DFT (PBEsol) gives CoRhMnGe (space group F-43m) a volume per atom of 12.5 Å³ per atom. PET-OMat-S (machine-learned potential) gives Ga2PtCe (space group Cmcm) a volume per atom of 19.3 Å³ per atom. EAM (force field) gives Ag2Pt5Zr (space group I4/mmm) a volume per atom of 16.3 Å³ per atom. r2SCAN+D3(BJ) predicts that C13H16Ru (space group P-1) (P = 4 GPa) has a volume per atom of 7.0 Å³ per atom. In the lab, C13H16Ru (P-1) at ambient pressure shows a volume of 8.54 Å³/atom (100 K, diffraction).